First-principles data

YSeF (P4/nmm, no. 129); SevenNet-0 (machine-learned potential); mean atomic volume: 18.0 Å³/atom; vs measured: YSeF (Pnma): volume = 21.28 Å³/atom (diffraction)
CdHgTe$_{2}$ (R3m, no. 160); HSE06; ΔH$_{f}$: -0.44 eV atom⁻¹
HgPtCl$_{6}$ (C2/m, no. 12), +3% uniaxial strain along [001], other dimensions held; MACE-MPA-0+D3(BJ) (machine-learned potential) (remark: without LO-TO splitting); maximum zone-center phonon frequency (no LO-TO splitting): 330 cm-1
In$_{4}$AlAs$_{3}$Sb$_{2}$ (R3m, no. 160), +1.5% biaxial strain in the (0001) plane; r2SCAN+rVV10+SOC; calculated band gap E$_{g}$: 0.00 eV
InGeAsS (P3m1, no. 156); PET-OMAD-S+D3(BJ) (machine-learned potential); compression modulus: 38 GPa
BaSrIrGa (R3m, no. 160); HSE06; density of electronic states g(E) within roughly 0.2 eV on either side of the Fermi level: 0.675 states/eV per atom; average Fermi velocity: 3.353 10⁵ m/s
Ca$_{2}$Pt$_{2}$Ga (Immm, no. 71); r2SCAN; volumetric mass density: 8.496 g cm⁻³; mean distance to the closest neighbouring atom: 2.751 Å; a-axis length: 4.194 Å; lattice constant b: 5.667 Å; c-axis lattice parameter: 8.881 Å; average of the 4 shortest interatomic distances from the Ga site: 2.547 Å
LiCuIn$_{2}$Te$_{4}$ (I$\bar{4}$2m, no. 121); PBEsol; calculated minimum direct band gap: 0.332 eV